When a TiCoAs(010) slab (Pnma) (slab thickness = 5.5 Å) is calculated with r²SCAN+rVV10, the calculated VBM–CBM gap is 0.00 eV.
When TiAgCuAl (P4mm) is calculated with HSE06, the calculated VBM–CBM gap is 0.00 eV.
We ran HISS on a Cu3Si2(10-11) slab (R-3m) (slab thickness = 6.9 Å) and found that its calculated VBM–CBM gap is 0.00 eV.
When a (11-20)-oriented slab of Au2InSn (≈8-Å-thick layer with the outermost In substituted by Al, indices in the ordered crystal's lattice basis) is calculated with HSE06, the calculated VBM–CBM gap is 0.00 eV.
We ran HSE06 on a Ta3Ge2(100) slab (P4/mbm) (slab thickness = 6.8 Å) and found that its calculated VBM–CBM gap is 0.00 eV.
When an ordered HfAs0.5P0.5(11-20) slab (R3m) (slab thickness = 9.1 Å) is calculated with HSE06, the calculated VBM–CBM gap is 0.00 eV.
When Cd4HgTe2Se3 (Cm) is calculated with PBEsol, the calculated VBM–CBM gap is 0.00 eV.
We ran r²SCAN+D3(BJ)+SOC on a Hg2ZnS3(010) slab (Cmc2_1) (slab thickness = 10.5 Å) and found that its calculated VBM–CBM gap is 1.20 eV.
We ran HISS on a Mg2CdHgTe4(11-20) slab (P3m1) (slab thickness = 6.9 Å) and found that its calculated VBM–CBM gap is 2.82 eV.
When a (010)-oriented slab of calcium zirconium trioxide (thickness ≈ 10 Å, indices referred to the ordered cell) is calculated with HISS, the calculated VBM–CBM gap is 3.31 eV.
When a Zr4TaC4(100) slab (I4/m) (slab thickness = 14.5 Å) is calculated with HSE06, the calculated VBM–CBM gap is 0.00 eV.
We ran r2SCAN on a CoPd2(001) slab (Immm) (slab thickness = 12.1 Å) and found that its calculated VBM–CBM gap is 0.00 eV.
We ran PBEsol on CaMgBi (I4/mmm) and found that its calculated VBM–CBM gap is 0.00 eV.
We ran HSE06 on an Ir2PdGa3(110) slab (P4/mmm) (slab thickness = 4.1 Å) and found that its calculated VBM–CBM gap is 0.00 eV.
When a 2D form of CeH2P2O6 (P-3m1) (2 ML) is calculated with LDA, the calculated VBM–CBM gap is 1.40 eV.
We ran r2SCAN on a TiPt5(100) slab (Cmmm) (slab thickness = 7.7 Å) and found that its calculated VBM–CBM gap is 0.00 eV.
When a TiNb5(100) slab (Cmmm) (slab thickness = 6.9 Å) is calculated with r²SCAN+SOC, the calculated VBM–CBM gap is 0.00 eV.
We ran r2SCAN on a Ti5Pd(100) slab (Cmmm) (slab thickness = 8.7 Å) and found that its calculated VBM–CBM gap is 0.00 eV.
We ran HSE06 on an InCu3Au4Sn4(100) slab (C2/m) (slab thickness = 6.6 Å) and found that its calculated VBM–CBM gap is 0.00 eV.
We ran PBEsol+DMFT on Mg6Y3ScCo4 (Cm) and found that its calculated VBM–CBM gap is 0.00 eV.
When NbMo6 (R-3) is calculated with HSE06, the calculated VBM–CBM gap is 0.00 eV.
When Ti2RhPtCuAgAl2 (I-4) is calculated with HSE06, the calculated VBM–CBM gap is 0.00 eV.
When Sc3Au2Al3Zn (Cm) is calculated with optB86b-vdW, the calculated VBM–CBM gap is 0.00 eV.
When Pd2Au2Bi (P4/mbm) is calculated with MVS, the calculated VBM–CBM gap is 0.00 eV.
We ran PBEsol+DMFT on WTiO4 (P21) and found that its calculated VBM–CBM gap is 0.38 eV.
We ran EV93 on an anticotunnite dilithium oxide(001) slab (slab thickness = 11.7 Å) and found that its calculated VBM–CBM gap is 2.27 eV. Experiment gives bulk Li2O (Fm-3m) a band gap of 8.0 eV.
When a (111)-oriented slab of Y6Al2C (≈11-Å-thick layer with the outermost Al substituted by Ga, indices in the ordered crystal's lattice basis) is calculated with optPBE-vdW, the calculated VBM–CBM gap is 0.00 eV.
We ran HSE06 on a (001) film of Sr2NF (about 13 Å thick, with H for the outermost F) and found that its calculated VBM–CBM gap is 1.94 eV.
When ScAlGe (C2/m) is calculated with HSE06, the calculated VBM–CBM gap is 0.00 eV.
When the (11-20) surface of ZnHfN2 (P3m1) (4.8 Å film) is calculated with HSE06, the calculated VBM–CBM gap is 2.67 eV.
We ran MS0 on a V2MoCr(110) slab (Fm-3m) (slab thickness = 10.5 Å) and found that its calculated VBM–CBM gap is 0.00 eV.
We ran LDA on an In4AlP4As(100) slab (I-4m2) (slab thickness = 8.3 Å) and found that its calculated VBM–CBM gap is 1.08 eV.